{"compound": "TlScCs2Cl6", "space_group": "Fm-3m", "system": "+1.6% biaxial strain in the (001) plane", "method": "HSE", "computed band gap Eg [eV]": 4.67}
{"compound": "NiPd2IrSi4", "space_group": "Pm", "method": "DFT-LDA", "computed band gap Eg [eV]": 0.00}
{"compound": "GeSi3O8", "space_group": "Pmm2", "method": "GGA-PBEsol", "computed band gap Eg [eV]": 3.86}
{"compound": "CsCl-type TlI", "space_group": "Pm-3m", "method": "DFT-LDA", "mean atomic volume [Å3/atom]": 34.4, "experiment": "volume 36.99 Å³/atom (diffraction)"}
{"compound": "ZrTaCo4Si4", "space_group": "C2/m", "method": "r²SCAN", "mean atomic volume [Å3/atom]": 12.9}
{"compound": "Hf2CaSrO6", "space_group": "P4/mmm", "method": "GGA-PBEsol", "computed band gap Eg [eV]": 3.63}
{"compound": "Al4AgNiRu2", "space_group": "R-3m", "method": "SevenNet-0 (machine-learned potential)", "mean atomic volume [Å3/atom]": 13.8}
{"compound": "tetragonal Ni2BaAs2", "space_group": "I4/mmm", "method": "GGA-PBEsol", "lattice parameter a [angstrom]": 4.086, "cell length c [angstrom]": 11.65, "density [g cm⁻³]": 6.910, "mean NN distance [angstrom]": 2.546, "shortest center-to-vertex distance in the Ba coordination polyhedron [angstrom]": 3.395, "d_max from Ba to its first coordination shell [angstrom]": 3.557, "experiment": "a = 4.144, c = 11.656 Å (single crystal, 250 K, single-crystal X-ray diffraction)"}
{"compound": "rocksalt PbTe", "space_group": "Fm-3m", "method": "MS2", "compression modulus [GPa]": 44, "experiment": "bulk modulus 38.9 GPa (NaCl-type, 298 K, X-ray diffraction)"}
{"compound": "Ag2Ru", "space_group": "Fm-3m", "method": "GGA-PBEsol", "lowest zone-center optical phonon frequency (negative if imaginary) [1/cm]": 136.1}
{"compound": "Ga2In3Sb5", "space_group": "Cm", "system": "-1.2% uniaxial strain along [100]", "method": "r²SCAN", "d_max from Ga to its first coordination shell [angstrom]": 2.701}
{"compound": "spinel CdY2S4", "space_group": "Fd-3m", "system": "-0.5% biaxial strain in the (001) plane", "method": "PET-OMAD-S (machine-learned potential)", "elastic strain energy [meV atom⁻¹]": 0.293, "average of the two in-plane principal stresses (tension taken as positive) [GPa]": -0.369}
{"compound": "SnZrS3Se", "space_group": "P3m1", "method": "PBE+D3(BJ)", "mean atomic volume [Å3/atom]": 22.7}
{"compound": "Ni4YLuSi4", "space_group": "C2/m", "method": "WC", "electronic density of states near the Fermi level (within about 0.2 eV) [states/eV per atom]": 0.605}
{"compound": "AuIn2Sb3", "space_group": "Imm2", "method": "r²SCAN", "mean atomic volume [Å3/atom]": 33.0}
{"compound": "pyrite IrO2", "method": "MACE-MPA-0 (machine-learned potential)", "mean atomic volume [Å3/atom]": 10.2, "experiment": "IrO2 (P42/mnm): volume 10.68 Å³/atom (diffraction)"}
{"compound": "TiTaVSi6", "space_group": "P2", "system": "+1% uniaxial strain along [010]", "method": "r²SCAN", "mean atomic volume [Å3/atom]": 13.8}
{"compound": "NiAs-type CrSe", "space_group": "P6_3/mmc", "method": "LAK", "remark": "not the ground state", "electronic density of states near the Fermi level (within about 0.2 eV) [states/eV per atom]": 0.359, "spin polarization P close to the Fermi level [%]": 95.82, "highest spin moment of any atom [μ_B]": 3.789, "experiment": "ordered moment 2.9 μB (powder, for Cr, in the basal plane, neutron diffraction)"}
{"compound": "alpha-Al2O3", "method": "HSE06@PBE", "computed Eg (direct) [eV]": 7.628, "experiment": "band gap 8.8 eV (α (sapphire))"}
{"compound": "GaInSe2", "space_group": "R3m", "system": "+4.5% uniaxial strain along [1-100]", "method": "rev-vdW-DF2", "lowest zone-center optical phonon frequency (negative if imaginary) [1/cm]": 43.52}
{"compound": "GaAlAs2", "space_group": "P-3m1", "method": "r²SCAN", "remark": "doubtful", "lowest zone-center optical phonon frequency (negative if imaginary) [1/cm]": 73.96}
{"compound": "TiZrSr2O6", "space_group": "Fm-3m", "system": "on the lattice of Ba2ZrTiO6", "method": "GGA-PBEsol", "remark": "without LO-TO splitting", "highest phonon wavenumber at q = 0 (without LO–TO splitting) [1/cm]": 786}
{"compound": "TiO2", "space_group": "Pnma", "method": "HSE03", "computed band gap Eg [eV]": 4.35, "experiment": "TiO2 (phase not stated): band gap 3.2 eV (pure)"}
{"compound": "ZnSiN2", "space_group": "R3m", "method": "DFT-LDA", "compression modulus [GPa]": 200}
{"compound": "wolframite-type TaScO4", "system": "-4.5% biaxial strain in the (001) plane, other dimensions held", "method": "PET-MAD-S 1.6+D3(BJ) (machine-learned potential)", "remark": "without LO-TO splitting", "highest phonon wavenumber at q = 0 (without LO–TO splitting) [1/cm]": 894}
{"compound": "SnSi5", "space_group": "P3m1", "method": "PET-OMAD-S (machine-learned potential)", "C44 [GPa]": 32.63}
{"compound": "SnAlLi5Ag", "space_group": "R3m", "system": "-1.6% uniaxial strain along [0001]", "method": "GGA-PBEsol", "mean atomic volume [Å3/atom]": 16.4}
{"compound": "In2Cd2O5", "space_group": "P6_3/mmc", "method": "MACE-MPA-0 (machine-learned potential)", "mean atomic volume [Å3/atom]": 15.3}
{"compound": "ZrHf2GeO8", "space_group": "Pmm2", "method": "HSEsol", "computed Eg (direct) [eV]": 2.429}
{"compound": "MgO", "space_group": "Fm-3m", "method": "SevenNet-l3i5 (machine-learned potential)", "ΔE relative to R-3m [meV atom⁻¹]": -53.35}
{"compound": "Fe12Ti2P7", "space_group": "P-6", "method": "GGA-PBE", "mean atomic volume [Å3/atom]": 11.3}
{"compound": "Nb3Al3C4", "space_group": "P-3m1", "system": "at 5 GPa", "method": "GGA-PBEsol", "lattice parameter a [angstrom]": 3.099, "cell length c [angstrom]": 14.68, "density [g cm⁻³]": 5.545, "mean NN distance [angstrom]": 2.085, "d_avg (Al site to first-shell neighbours) [angstrom]": 2.078}